formula, symmetry, system, theory, remark, calculated E_g [eV], observed
In2GaBAlSb5, "C2, #5", -, PBEsol+D3, -, 0.0, -
LuFeGaO4, "Cm, #8", -, DFT (PBE), -, 0.0, -
trigonal tellurium, "P3221, #154", "(0001)-oriented surface, slab thickness = 17.9 Å", hybrid DFT (HSE06), -, 0.0, bulk Te (P3121): band gap = 0.33 eV
alpha-quartz GeO2, P3221, -, r2SCAN0, -, 6.5, "band gap = 6.6 eV (hexagonal, quartz type)"
SiO2, -, "(001) film, about 8 Å thick, with Sn for the outermost Si", hybrid DFT (HSE06), -, 1.6, -
AlIn2GaP3As, "P1, #1", -, DFT (PBEsol), -, 0.9, -
Sr2TeSe, "P4/mmm, #123", -, PBE0@PBE, -, 3.3, -
cubic Na3SbSe4, I-43m, -, PBE0@PBE, -, 2.5, -
Na4SSe, P4/mmm, -, PBE+D3(BJ), -, 2.3, -
TiNbGe2Si2, C2, "(100) surface, 4.3 Å film", DFT (r2SCAN), -, 0.0, -
Cs4Mg2SbAsI2, "P1, #1", -, HSE03, -, 1.8, -
PbZnSSe, P3m1, "(11-20) surface, 7.9 Å film", hybrid DFT (HSE06), "doubtful: the cells may differ in a second way, such as a distortion that only some of them made, so their differences needn't come from the stated change", 2.2, -
Mg3ZnO4, "P-43m, #215", -, DFT (LDA), -, 2.8, -
HfZrO4, I41/a, -, r2SCANh, -, 5.8, -
La2OS2, "Pnma, #62", -, DFT (PBE), -, 2.2, -
SnGe3N2Br2, -, two-dimensional (2D) nanosheet, HSEsol, -, 1.3, -
β-gallium(III) oxide, -, -, GLLB-SC, -, 4.5, "band gap = 4.8 eV (β, 298 K)"
Hg2STe, "R3m, #160", "(11-20)-oriented surface, slab thickness = 8.8 Å", DFT (PBEsol), -, 0.7, -
In2Ga2Se3Te, Pm, -, DFT (LDA), doubtful: the gap is so narrow that the bands may be crossed or inverted, 0.1, -
zirconium titanate, "Cmmm, #65", -, B3LYP, -, 4.0, "ZrTiO4 (alloy, Pbcn): band gap = 3.65 eV (diffuse reflectance at room temperature)"
SnSi5, "P3m1, #156", "(11-20)-oriented surface, 6.0 Å thick hydrogen-passivated film", PW91, -, 1.5, -
α-lithium gallium oxide, -, -, HSE06@PBE, -, 5.7, "LiGaO2 (orthorhombic, Pna21): band gap = 5.6 eV"
Y4Hf3SnO14, "R-3m, #166", -, HSEsol, -, 5.1, -
CsRbI2, R-3m, "(11-20) surface, 13.5 Å film", HSE06@PBE, -, 4.3, -